Calculated properties

C14H22Cl2Cu2N4O2 in P-1, No. 2 (at p = 2 GPa) was studied in r²SCAN+D3(BJ), where its volume equals 8.3 Å³ per atom. Measurements on C14H22Cl2Cu2N4O2 (P-1) at ambient pressure find a volume of 9.98 Å³/atom (293 K, diffraction). NiVLa2O6 in R-3, No. 148 was studied in PBEsol (remark: not the ground state), where its volume equals 11.5 Å³ per atom. Cu2CdPbSeS3 in P1 was studied in PBEsol, where its volume equals 22.3 Å³ per atom. Within HSE12s, Co7Mo in P-6m2, No. 187 (remark: doubtful: the cell isn't fully relaxed) is found to have a volume of 14.1 Å³ per atom. TaNbGe in I4/mmm, No. 139 was studied in HSE06, where its volume equals 17.2 Å³ per atom. Within PBEsol, GeSi4C in Imm2, No. 44 (+2.4% strain applied along the [010] axis) is found to have a volume of 17.1 Å³ per atom. Within HSE06, RhCaO6Br in P312, No. 149 ((0001) in-plane biaxial strain of +1.2%) is found to have a volume of 12.3 Å³ per atom. SnZrCa2O6 in Pm, No. 6 was studied in r2SCAN, where its volume equals 13.7 Å³ per atom. stannite silver zinc tin sulfide (at p = 1.5 GPa) was studied in vdW-DF2, where its volume equals 24.8 Å³ per atom. Within optB88-vdW, rhombohedral CdUO4 is found to have a volume of 12.9 Å³ per atom. Measurements on CdUO4 (Cmmm) find a volume of 14.09 Å³/atom (diffraction). CSi5 in R32, No. 155 ((0001) in-plane biaxial strain of -0.5%) was studied in PBEsol, where its volume equals 15.9 Å³ per atom. Within rev-vdW-DF2, Sn2MoS4Se2 in C2/m, No. 12 ((001) in-plane biaxial strain of -1%) is found to have a volume of 22.3 Å³ per atom. CuKRb2Cs2Sb2 in R-3m, No. 166 ((10-10) in-plane biaxial strain of +1%) was studied in PBEsol, where its volume equals 40.1 Å³ per atom. AlNaS2 in I-42d, No. 122 was studied in MS0, where its volume equals 22.5 Å³ per atom. V11Ni in Immm was studied in PET-OMat-S (machine-learned potential), where its volume equals 13.2 Å³ per atom. NiIrGe2Si2 in R-3m, No. 166 was studied in MACE-MPA-0 (machine-learned potential), where its volume equals 15.6 Å³ per atom.